Simulation summary

| formula | space group | system | theory | remark | result | experiment |
|---|---|---|---|---|---|---|
| B27 titanium monosilicide | - | (100) surface plane, 16.3 Å film | PET-MAD-S 1.6 (machine-learned potential) | - | surface energy γ 2.66 J/m2 | - |
| SiGe5N8 | I-4 | - | PET-OMat-S+D3(BJ) (machine-learned potential) | - | average volume per atom 11.1 Å^3/atom | - |
| TaNbO5 | Pmc21 | N substituting for O (site 1 of 5), 10% N | PBE | - | lattice constant a 3.618 Å; b-axis lattice constant 12.04 Å; cell parameter along the c axis 5.792 Å; average distance from the dopant site to its 2 nearest neighbors 2.006 Å; lattice volume change on a per-atom basis 1.433 % | - |
| BeZnO₂ | P3m1 | (112̄0) surface plane, 7.4 Å film | rSCAN | doubtful: it includes the strain energy of another functional's geometry | surface energy γ 0.75 J/m2 | - |
| Zr₂TaC₃ | P3̄m1 | (101̄0) surface plane, 11.2 Å film | r2SCAN | - | surface energy γ 3.48 J/m2 | - |
| In₃SbP₂ | I4̄m2 | - | r2SCAN | - | average volume per atom 28.7 Å^3/atom | - |
| Hf₃C₂N | I4/mmm | (001) surface plane, 20.6 Å film | WC | - | density of states within about 0.2 eV of the Fermi energy 0.181 states/eV per atom | - |
| IrNiSi₂ | Pmc2₁ | (010) surface plane, 6.0 Å film | PBE | - | average nearest-neighbor distance 2.300 Å; vertical distance between the film's topmost and bottommost nuclei 4.872 Å; minimum nearest-neighbour distance 2.300 Å | - |
| bismuth oxytelluride | I4/mmm | - | LDA | - | lattice constant a 3.942 Å; cell parameter along the c axis 12.52 Å | a = 3.98, c = 12.7 Å (tetragonal layered) |
| BaMg4Si3 | P4/mmm | Ge substituting for Si (9-fold site), 8.33% Ge | PBEsol | - | lattice constant a 4.582 Å; cell parameter along the c axis 8.541 Å; average distance from the impurity site to its closest neighbour 2.467 Å; lattice volume change on a per-atom basis 0.263 % | - |
| HfZrSi2 | Pmn21 | (100) surface, 7.5 Å film | PBE | doubtful: it includes the strain energy of another functional's geometry | surface energy γ 1.82 J/m2 | - |
| CuAu-ordered InGaSb2 | P-4m2 | - | LDA | - | ρ 5.787 g cm⁻³; average nearest-neighbor distance 2.682 Å; average distance from In to its 4 nearest neighbors 2.776 Å; average distance from Ga to its 4 nearest neighbors 2.651 Å | - |